Calculated properties

HSE gives F12NiTa2 in P-1, #2 a computed band gap of 6.33 eV. PET-OMat-S (machine-learned potential) gives C6FeMnN6Rb2 in Fm-3m, #225 a volume of 15.6 Å³/atom. r²SCAN gives Al2FeHg2Mn3 in Fmmm, #69 (at the lattice parameters of Mn3FeZn2Al2) a density of states within about 0.2 eV of the Fermi level of 0.393 states/eV per atom, a spin polarisation near the Fermi level of -19.00 %, a shear modulus (Hill average) of 90.99 GPa, a Young's modulus (Hill average) of 237.2 GPa, a largest spin moment on one atom of 3.202 μB and a Poisson's ratio (Hill average) of 0.303. HSE predicts that Ba2HfZrF12 in C222 has a lattice constant a of 7.628 Å, a lattice constant b of 11.37 Å, a lattice constant c of 5.537 Å, a density of 5.343 g/cm³ and a mean distance to the nearest neighbour of 2.145 Å. r2SCAN50 gives Al2In3P2Sb3 in R3m, #160 (+2.4% uniaxial strain parallel to [1-100]) a computed band gap of 2.15 eV. r²SCAN predicts that LaCu2Ga2 in P4/nmm has a bulk modulus of 93 GPa. GGA-PBEsol gives CsBe4P3 in P4/mmm a computed smallest direct gap of 0.751 eV. PET-MAD-S 1.6 (machine-learned potential) gives AsK3P2 in C2/c, #15 (-0.8% uniaxial strain parallel to [100]) a volume of 33.0 Å³/atom. GGA-PBEsol predicts that C4Cr4Sc in I4/m, #87 has a formation energy of -0.26 eV/atom. r²SCAN gives LaO6Sr2Ta in R-3, #148 (at the lattice parameters of Ca2LaTaO6) an elastic constant C11 of 253.9 GPa, an elastic constant C12 of 189.6 GPa, an elastic constant C13 of 111.6 GPa, an elastic constant C33 of 206.1 GPa and an elastic constant C44 of -49.92 GPa. rVV10 predicts that PbH2S2 in P-3m1 has an elastic constant C33 of 20.91 GPa, an elastic constant C44 of 10.03 GPa and a Poisson's ratio (Hill average) of 0.344. r²SCAN gives Cs3In3Sb2 in R-3m a formation energy of -0.24 eV/atom. PET-MAD-S 1.6 (machine-learned potential) predicts that Cu3Zn4 in I4/mmm, #139 has a formation energy of -0.09 eV/atom. r2SCAN+rVV10 predicts that Zr3TiTa2Ge4 in Amm2 has a density of states within about 0.2 eV of the Fermi level of 0.402 states/eV per atom. MACE-MPA-0 (machine-learned potential) predicts that NbV5 in P-3m1 (+2% uniaxial strain along [0001], other dimensions held) has an energy relative to the unstrained cell of 3.259 meV/atom and a uniaxial stress, positive in tension of 3.625 GPa. HSE gives Au4In7Rh2Sn in Pm, #6 a formation energy of -0.28 eV/atom. GGA-PBEsol predicts that CdPb2Se4Sn in Cmmm, #65 has a formation energy of -0.46 eV/atom. GGA-PBEsol gives Fe5Ni6Pd in Immm, #71 a computed band gap of 0.00 eV. MACE-MPA-0 (machine-learned potential) gives Ni4ScZn in F-43m, #216 ((001)-plane biaxial strain: -0.75%) a volume of 12.9 Å³/atom. HISS gives La3Mn2N3P2 in I4/mmm a volume of 15.6 Å³/atom. HSE gives Cu2Se3Si in Cc, #9 (+4.5% (100) biaxial strain, out-of-plane dimension fixed) a computed smallest direct gap of 1.073 eV and a median energy of the optical transitions of 4.341 eV. r²SCAN gives HfNiSi2 in Pmn21, #31 a formation energy of -0.57 eV/atom. HSE12s predicts that C15H7Cl2N4O2 in P21/c, #14 (at 1 GPa) has a computed smallest direct gap of 0.481 eV and a hole mass (harmonic mean over directions) of 0.903 m_e. r²SCAN gives Cd3GeS3Te in Amm2 (-4.5% biaxial strain in the (001) plane, other dimensions held) a hole mass (harmonic mean over directions) of 0.488 m_e and a mean in-plane stress, positive in tension of -5.695 GPa. r²SCAN predicts that Au2Ba2Zn in C2/m, #12 ((001)-plane biaxial strain: +0.8%) has a lattice constant a of 12.25 Å, a lattice constant b of 4.607 Å, a lattice constant c of 12.15 Å, a density of 7.955 g/cm³, a mean distance to the nearest neighbour of 2.952 Å and a shortest distance from Ba to its first shell of neighbours of 3.343 Å. r2SCAN+rVV10 gives Ti2CoCu in P4/mmm (on the lattice of Ti2CoAu) (remark: doubtful) a magnetic moment of 0.04 μB/atom. r²SCAN predicts that O3PbSn in C2/m, #12 (at 6 GPa) has a computed smallest direct gap of 2.423 eV. When O3PbSn (Fd-3m) at ambient pressure is measured, the band gap is 2.8 eV (powder, UV-vis diffuse reflectance). r²SCAN gives CoCuRhTi in F-43m, #216 an elastic constant C12 of 167.4 GPa, an elastic constant C44 of 101.3 GPa, a largest spin moment on one atom of 1.304 μB and a Poisson's ratio (Hill average) of 0.362. LDA predicts that Rh5Ti in Cmmm, #65 has a density of states within about 0.2 eV of the Fermi level of 1.088 states/eV per atom. r²SCAN gives Co2PtSc in P4/mmm, #123 (up-up-down-down spin configuration) (remark: doubtful: it relaxed to a cell whose proportions differ from the given one's by over 8%) a magnetic moment of 0.00 μB/atom. vdW-DF-cx gives Au3Mn2Pd3 in Pmmm, #47 a magnetic moment of 1.15 μB/atom. HSE predicts that InGaPSb in P3m1 has a volume of 27.2 Å³/atom.